TbTaO4 (space group P2/c) by HSE06 (remark: 4f levels left out) → calculated least direct gap 6.11 eV, calculated band gap with spin-orbit coupling 5.63 eV, calculated least direct gap with spin-orbit coupling 6.06 eV; vs measured: TbTaO4 (C2/c): band gap 4.0 eV (optical transmittance)
FrTcF6 (space group R-3m) by HSE06 → calculated band gap 2.0 eV